Calculated properties

Calculations on Ge5Si9 (R3m, rhombohedral) (+3% biaxial strain parallel to (10-10)) with DFT-PBE (remark: doubtful: the gap is so narrow that the bands may be crossed or inverted) yield a calculated smallest direct gap of 0.527 eV. Calculations on BiOF (bismuth oxide fluoride) (R-3m, rhombohedral) with HSE06@PBE yield a calculated smallest direct gap of 4.421 eV. In the lab, BiOF (P4/nmm) shows a band gap of 3.4 eV. With DFT-PBE, we obtain for ordered PbZr0.5Ti0.5O3 (R3m, rhombohedral) (uniaxial [0001] strain of -3%) a calculated smallest direct gap of 2.625 eV. With DFT-HSE06, we obtain for InGaZnO4 (indium gallium zinc oxide) (R3m, rhombohedral) (+1.6% biaxial strain parallel to (0001)) a calculated smallest direct gap of 2.761 eV. In the lab, unstrained InGaZnO4 (R-3m) shows a band gap of 3.27 eV (powder, optical gap).